When orthorhombic CoFeRu₄Sc₆ in Pmmm ((1,1) superlattice) is calculated with HSE06 hybrid DFT, the calculated band gap is 0.0 eV. We ran PET-OMat-S (machine-learned potential) on Cs2CaMgSb2 in P-4m2 and found that its bulk modulus is 17 GPa. When tetragonal RhCoCr₆ in P-4m2 ((2,2) superlattice) is calculated with MACE-MPA-0 (machine-learned potential), the shear modulus (Hill average) is 78.45 GPa, the Young's modulus (Hill average) is 202.7 GPa, the Poisson's ratio (Hill average) is 0.292, the longitudinal speed of sound in a polycrystal is 5.715 km/s, the transverse speed of sound in a polycrystal is 3.098 km/s and the elastic Debye temperature is 449.1 K. We ran SevenNet-0 (machine-learned potential) on orthorhombic Ru₂Pt₅Pd₅ in Pmma ((2,2) superlattice) and found that its volume is 15 Å³/atom. We ran MACE-MPA-0 (machine-learned potential) on orthorhombic MgCaSrPAs in Cmc2₁ and found that its volume is 26 Å³/atom. When orthorhombic ordered CaPb₂Te₁.₅Se₁.₅ in Pmmn ((2,2) superlattice) is calculated with HSE06 hybrid DFT, the volume is 31 Å³/atom. We ran r2SCAN meta-GGA on tetragonal SnCu₃ in I4/mmm and found that its volume is 14 Å³/atom. Experimentally, SnCu3 (Cmcm) has a volume of 14.29 Å³/atom (293 K, diffraction). When a nanosheet of VSe₂H (bilayer, parallel stacking, Se over V) is calculated with rVV10, the electron affinity is 4.6 eV. When MnCu2Ag2ZnAl2 in P4/mmm (2 + 2 superlattice) is calculated with r2SCAN meta-GGA, the magnetic moment is 0.5 μB/atom. When orthorhombic CoIr₂Mo in Ama2 is calculated with r2SCAN meta-GGA, the magnetic moment is 0.3 μB/atom. When monoclinic AuO in C2/m is calculated with sX-LDA, the calculated band gap is 0.7 eV. When trigonal Rh₂HfAsP in P3m1 ((1,1) superlattice) is calculated with r2SCAN meta-GGA, the formation energy is -0.9 eV/atom. When 2H-CuAlO2 in P63/mmc is calculated with PBE0, the calculated band gap is 4.3 eV. When orthorhombic CdPt₂Ca₂ in Immm is calculated with DFT (PBEsol), the formation energy is -0.8 eV/atom. When HfZrTi2Ir2 in Imm2 (1 + 1 superlattice) is calculated with GAM, the density of states within about 0.4 eV of the Fermi level is 0.790 states/eV per atom. When trigonal ordered Hf₀.₅Zr₀.₅SeTe in P3m1 ((1,1) superlattice) is calculated with rev-vdW-DF2, the formation energy is -1.1 eV/atom. When hexagonal CuBaSb in P6₃/mmc is calculated with PBEsol+D3(BJ), the volume is 27 Å³/atom. We ran optB88-vdW on NiTi in P21/m (remark: doubtful: it includes the strain energy of another functional's geometry) and found that its formation energy is -0.4 eV/atom. As measured, NiTi (phase not stated) has a formation enthalpy of -15.9 kcal/mol, or -0.345 eV/atom (298 K). When Nb2Cu in I4/mcm is calculated with DFT (PBEsol), the volume is 16 Å³/atom. We ran MACE-MPA-0 (machine-learned potential) on orthorhombic ordered MnPd₂Si₀.₅Ge₀.₅ in Amm2 ((1,1) superlattice) and found that its shear modulus (Hill average) is 43.55 GPa, its Young's modulus (Hill average) is 117.0 GPa, its highest zone-centre vibration of the computed cell is 339.2 cm⁻¹, its Poisson's ratio (Hill average) is 0.343, its longitudinal speed of sound in a polycrystal is 4.551 km/s and its transverse speed of sound in a polycrystal is 2.223 km/s. When cubic palladium silicide in Fm-3m is calculated with DFT-LDA, the density of states within about 0.4 eV of the Fermi level is 0.486 states/eV per atom. We ran PBEsol+DMFT on orthorhombic Pt₃CoRh₂ in Cmmm and found that its largest lasting moment of a d shell in the paramagnet is 1.466 μB, its largest instantaneous moment of a d shell is 1.875 μB and its mass enhancement of the quasiparticles is 2.053. When trigonal Cu₄YLaLi₂P₄ in P-3m1 ((1,1) superlattice) is calculated with HSE06 hybrid DFT (remark: doubtful: it includes the strain energy of another functional's geometry), the formation energy is -0.9 eV/atom. We ran vdW-DF3-opt1 on C15 V₂Ta in Fd-3m and found that its bulk modulus is 211 GPa. When V2Ta (Fd-3m) is measured, the bulk modulus is 194 GPa (resonant ultrasound spectroscopy). We ran DFT (PBEsol) on YLuTa2N4 in P-6m2 (2 + 2 superlattice) and found that its volume is 12 Å³/atom. When Zr6PtPd in Pm-3 is calculated with PET-OMat-S (machine-learned potential), the shear modulus (Hill average) is 24.29 GPa, the Young's modulus (Hill average) is 68.11 GPa, the elastic constant C11 is 204.0 GPa, the elastic constant C12 is 72.08 GPa, the elastic constant C44 is 10.53 GPa and the Poisson's ratio (Hill average) is 0.402. We ran r2SCAN meta-GGA on monoclinic RhIrSrB₂ in P2/c ((2,2) superlattice) and found that its density of states within about 0.4 eV of the Fermi level is 0.193 states/eV per atom. When D023 titanium trialuminide in I4/mmm is calculated with EAM (force field), the volume is 17 Å³/atom. When orthorhombic ordered GeAs₀.₅P₀.₅ in Aem2 ((2,2) superlattice) is calculated with SOGGA, the density of states within about 0.4 eV of the Fermi level is 0.261 states/eV per atom. We ran DFT (PBEsol) on cubic Ir₃Cr in Pm-3m and found that its volume is 13 Å³/atom. We ran DFT-LDA on a nanosheet of GaNi₃Te₂ (2L, θ = 180°, Te atop Ga) and found that its density of states within about 0.2 eV of the Fermi level is 0.623 states/eV per atom and its binding energy of the two layers is 0.349 J/m². We ran r2SCAN meta-GGA on monoclinic RuNb₅ in C2/m and found that its volume is 17 Å³/atom.